DFT results

PBE+D3+SOC predicts that rhombohedral ordered CdSn0.5Ge0.5O3 [R3, no. 146] ((0001) plane strained biaxially by +1%, remaining dimensions unchanged) has a CBM effective mass of 0.12 m_e.
TPSS gives monoclinic HfZr2WC4 [Cm, no. 8] a density of states within about 0.2 eV of the Fermi energy of 0.291 states/eV per atom.
MS2 predicts that orthorhombic ordered Hf0.5Zr0.5 [Cmmm, no. 65] has a density of states within about 0.2 eV of the Fermi energy of 1.550 states/eV per atom.
HSE06@PBE gives monoclinic HfGePbO6 [P2, no. 3] a calculated band gap of 3.76 eV.
PET-MAD-S 1.6 (machine-learned potential) gives trigonal Ga2AlSb3 [P3m1, no. 156] (+2% equibiaxial strain in (10-10)) a frequency of the lowest Γ-point optical mode (negative values denote imaginary frequencies) of 30.78 cm⁻¹.
hybrid DFT (HSE06) predicts that Cd3Hg2S5 [I-4m2] has a calculated E_g (direct) of 1.369 eV.
PBE+D3 gives fcc calcium [Fm-3m, no. 225] (remark: doubtful: the average over energy may be far from the value at the Fermi level itself, and can even change the other way) a density of states within about 0.2 eV of the Fermi energy of 1.286 states/eV per atom.
WC gives orthorhombic NiVAs2 [Pmn21, no. 31] (+1.6% [100] uniaxial strain) a density of states within about 0.2 eV of the Fermi energy of 0.602 states/eV per atom, a spin polarisation near the Fermi level of -37.69 % and a maximum spin magnetic moment on a single atom of 0.757 μ_B.
DFT (PBEsol) predicts that hexagonal BaAlPb [P-6m2, no. 187] has a Debye temperature from elastic constants of 201.6 K.
EAM (force field) predicts that tetragonal CoNiAl2 [P4/mmm, no. 123] has a volume of 13.2 A^3/atom.
DFT (PBEsol) predicts that trigonal FeNiAsBr [P3m1, no. 156] has a length of lattice vector a of 3.459 Å, a unit-cell parameter c of 6.171 Å, a theoretical density of 6.994 g/cm^3 and an average nearest-neighbor distance of 2.431 Å.
DFT (r2SCAN) gives cubic CaIn [Pm-3m, no. 221] (-1% [111] uniaxial strain) a volume of 28.3 A^3/atom.
DFT (PBE) predicts that trigonal ordered Sc0.5Ga0.5N [P3m1, no. 156] has a frequency of the lowest Γ-point optical mode (negative values denote imaginary frequencies) of 144.5 cm⁻¹ and a mean high-frequency relative permittivity of 6.616.
DFT (LDA) gives monoclinic PtNiGeSi [P21, no. 4] a density of states within about 0.2 eV of the Fermi energy of 0.402 states/eV per atom.
DFT (PBEsol) gives a freestanding sheet of GaSbTe3 (remark: doubtful) an E_vac − E_F of 4.58 eV.
MACE-MPA-0 (machine-learned potential) predicts that cubic LaYAl2O6 [Fm-3m, no. 225] has a bulk modulus B_0 of 197 GPa.
PBE0 predicts that RbCdBr3 [Pm-3m] has a calculated E_g (direct) of 2.902 eV.
PET-MAD-S 1.6 (machine-learned potential) predicts that monoclinic ordered ZrS1.25Te0.25Se0.5 [Cm, no. 8] has an enthalpy of formation of -1.66 eV atom⁻¹.
DFT (PBE) predicts that monoclinic ordered Hf0.5Zr0.5Se2 [Pc, no. 7] (-1% equibiaxial strain in (010)) has a length of lattice vector a of 6.353 Å, a b of 6.767 Å, a unit-cell parameter c of 6.419 Å, a theoretical density of 7.048 g/cm^3, an average nearest-neighbor distance of 2.656 Å and a shortest Zr nearest-neighbour distance of 2.608 Å.
DFT (PBEsol) gives cubic potassium niobate (+1.5% equibiaxial strain in (001)) a frequency of the lowest Γ-point optical mode (negative values denote imaginary frequencies) of -268.7 cm⁻¹, a mean high-frequency relative permittivity of 6.637, a n_∞ (orientational average) of 2.576 and a birefringence (n_e − n_o) of -0.021. As measured, unstrained KNbO3 (Amm2) has a refractive index of 2.3. As measured, unstrained KNbO3 (Pm-3m) has an electronic permittivity of 4.69. As measured, unstrained KNbO3 (orthorhombic, Amm2) has a size of the birefringence of 0.1789 (single crystal, at 532 nm).
DFT (r2SCAN) gives tetragonal IrCuAl4 [P4/mmm, no. 123] a length of lattice vector a of 4.299 Å, a unit-cell parameter c of 5.406 Å, a theoretical density of 6.044 g/cm^3 and an average nearest-neighbor distance of 2.539 Å.
PBE0@PBE gives monoclinic Ge3Hf3N8 [Pm, no. 6] a calculated band gap of 3.66 eV.
DFT (PBEsol) gives trigonal TiSiC2 [P3m1, no. 156] (+0.75% equibiaxial strain in (0001)) (remark: without LO-TO splitting) a highest-frequency Γ mode without LO–TO splitting of 714 cm⁻¹.
DFT (r2SCAN) predicts that cubic MgO (magnesium oxide) [F-43m, no. 216] (at the lattice parameters of ZnO) has a ν_H of 0.322, a longitudinal wave speed c_L in a polycrystal of 8.349 km s⁻¹, a transverse acoustic velocity v_T in polycrystalline form of 4.275 km s⁻¹ and a Debye temperature from elastic constants of 625.0 K. Measurements on unstrained MgO (Fm-3m) find a longitudinal speed of sound of 9.32 km/s (293 K) and a transverse speed of sound of 6.03 km/s. Measurements on unstrained MgO (cubic, Fm-3m) find a Poisson's ratio of 0.18. Measurements on unstrained MgO (periclase, Fm-3m) find a Debye temperature of 940 K (approximate value).